| Crystal | Space group | System | experiment | Method | Remark | Result |
|---|---|---|---|---|---|---|
| α-Zn3V2O8 | - | - | - | derived from AMSET without the carriers' screening of phonons (r²SCAN's bands fitted to HSE06's, with spin-orbit coupling), and from the phonons' Boltzmann equation (r²SCAN) | - | peak figure of merit with electrons at 900 K for the lattice scaled from 300 K 0.095 |
| wolframite-type MgWO4 | P2/c | gap: HSE06, wavelength: 1000, thickness: 500 | refractive index 2.2027 (at 633 nm, greatest principal value, prism coupler) | r²SCAN with independent particles and HSE06's gap, at long wavelengths | - | long-wave refractive index by independent particles 2.08; long-wave birefringence by independent particles 0.100 |
| tetragonal CdBe4Te5 | I-4m2, no. 119 | - | - | derived from AMSET without the carriers' screening of phonons (r²SCAN's bands fitted to HSE06's, with spin-orbit coupling), and from the phonons' Boltzmann equation (r²SCAN+rVV10) | - | peak figure of merit with electrons at 900 K for the lattice scaled from 300 K 0.496 |
| rhombohedral CoNi | R-3m, no. 166 | - | CoNi (alloy, Fm-3m): ordered moment 1.8 μB (for Co, neutron diffuse scattering), saturation moment per atom 1.235 μB (magnetic induction) | r²SCAN | - | largest atomic moment 1.96 μB; magnetisation 1.39 T; size of the spin polarisation at Fermi level 73 %; lead of parallel spins over the best other order 95 meV per magnetic atom |
| tetragonal Fe7Ni5 | P4/mmm, no. 123 | - | - | r²SCAN | - | volume 11.3 Å³/atom |
| (221) orthorhombic Rb2S3 surface | Cmc21, no. 36 | - | - | r²SCAN+rVV10 | - | surface energy 0.30 J/m2 |
| delta-Y2S3 | - | - | band gap 2.58 eV (monoclinic) | HSE06 | - | theoretical least direct gap 2.38 eV |
| monoclinic Ag2CdSnSeS3 | Cm, no. 8 | - | - | r²SCAN+rVV10 | - | lowest optical vibration 27 cm⁻¹; highest vibration at Γ, with the longitudinal shift 353 cm⁻¹ |
| orthorhombic AgTaWO6 | Pna21, no. 33 | - | - | HSE06 | - | formation energy -2.10 eV/atom |
| (01-18) rhombohedral Y8TiN6 surface | R-3, no. 148 | - | - | GGA-PBEsol | - | work function 3.20 eV |
| LaCoNiAs2 | I-4m2 | - | - | r²SCAN | - | shear modulus 51 GPa; Young's modulus 130 GPa |
| orthorhombic ZrGe2O6 | Pbcn, no. 60 | - | - | HSE06 | - | theoretical band gap 4.87 eV |
| tetragonal ordered ZnTe0.5S0.5 | I-42d, no. 122 | temperature: 300 | - | r²SCAN | - | lattice thermal conductivity in its best direction at 300 K by the Boltzmann equation in r2SCAN 14.60 W/(m K); mean lattice thermal conductivity with one isotope of each element at 300 K by the Boltzmann equation in r2SCAN 15.27 W/(m K); share of the heat-carrying phonons' scattering that is by four-phonon collisions at 300 K by the Boltzmann equation in r2SCAN 18.8 %; free path beyond which half of the heat is carried at 300 K by the Boltzmann equation in r2SCAN 221.3 nm; lattice thermal conductivity along a at 300 K by the Boltzmann equation in r2SCAN 14.18 W/(m K); lattice thermal conductivity along b at 300 K by the Boltzmann equation in r2SCAN 14.18 W/(m K) |
| Tb7MnI12 | R-3 | (11-20) surface | - | r²SCAN | 4f levels left out | ionization energy 4.12 eV |
| rucklidgeite (PbBi2Te4) | R-3m, no. 166 | - | band gap 0.23 eV (an indirect gap, at 17 K, by angle-resolved photoemission, on a single crystal) | HSE06 | - | theoretical band gap 0.80 eV |
| monoclinic Ca2V3O8 | C2/m, no. 12 | - | - | Boltzmann equation in r²SCAN | without scattering by spins | ratio of the best direction's lattice thermal conductivity to the worst's at 300 K by the Boltzmann equation in r2SCAN 1.23; lattice thermal conductivity in its worst direction at 300 K by the Boltzmann equation in r2SCAN 4.30 W/(m K); mean lattice thermal conductivity at 300 K by the Boltzmann equation in r2SCAN 4.67 W/(m K) |
| tetragonal PbCu2FeSe4 | I-42m, no. 121 | - | - | r²SCAN | - | largest atomic moment 3.43 μB; magnetisation 0.00 T; size of the spin polarisation at Fermi level 0.00 %; lead of parallel spins over the best other order -21 meV per magnetic atom |
| Cd4Al6O13 | I-43m | - | - | r²SCAN+rVV10 | - | volume 14.0 Å³/atom |
| (001) tetragonal AgAl3Sb2Te2 surface | P-4m2, no. 115 | - | - | r²SCAN | - | surface energy 0.26 J/m2 |
| rock-salt LaSb | Fm-3m | - | - | r²SCAN | - | net magnetic moment 0.00 μB/atom |
| monoclinic OsP4 | P21/c, no. 14 | - | OsP4 (r (CdP4 type), P21/c): density 6.78 g/cm³ (298 K, X-ray density) | r²SCAN | - | density 6.57 g/cm³; energy above competing phases 12 meV/atom; cohesive energy 4.78 eV/atom |
| monoclinic YTa3N6 | P21/m, no. 11 | - | - | HSE06 | - | theoretical band gap 0.97 eV |
| trigonal VFe3Si2 | P-3m1, no. 164 | - | - | r²SCAN | - | shear modulus 143 GPa; Young's modulus 357 GPa |
| TaAl5 | P6322 | - | - | rev-vdW-DF2 | - | formation energy -0.16 eV/atom |
| (001) orthorhombic BaRhIn3Sn surface | Pmma, no. 51 | - | - | r²SCAN | - | surface energy 0.52 J/m2 |
| hexagonal BaGeTeO6 | P-6c2, no. 188 | - | - | r²SCAN | - | lattice thermal conductivity in its best direction at 300 K by the Boltzmann equation in r2SCAN 11.78 W/(m K) |
| CdAlSbTe | R3m | - | - | QSGW | - | theoretical band gap 2.14 eV |
| Cu2ZnSiSeS3 | P1 | temperature: 300 | - | Boltzmann equation in r²SCAN+rVV10 | - | mean lattice thermal conductivity in r2SCAN with dispersion forces at 300 K 6.14 W/(m K); lattice thermal conductivity in its worst direction at 300 K by the Boltzmann equation in r2SCAN 5.95 W/(m K); ratio of the best direction's lattice thermal conductivity to the worst's at 300 K by the Boltzmann equation in r2SCAN 1.05; mean width of the phonons, as a share of their frequency, at 300 K by the Boltzmann equation in r2SCAN 2.54 %; share of the lattice thermal conductivity that is tunnelling between modes at 300 K by the Boltzmann equation in r2SCAN 1.71 % |
| Ca3SnN3 | R-3 | - | - | r²SCAN | - | net magnetic moment 0.00 μB/atom |
| Li11ZrAs5 | Cm | - | - | r²SCAN | - | electronic permittivity by r2SCAN 7.68 |
| cubic pyrochlore Tb2Ge2O7 | - | - | - | r²SCAN | - | bulk modulus 218 GPa |
| tetragonal NdCo2Ge2 | I4/mmm, no. 139 | - | - | r²SCAN+rVV10, from the optical spectrum | - | plasma energy of the free electrons 3.49 eV |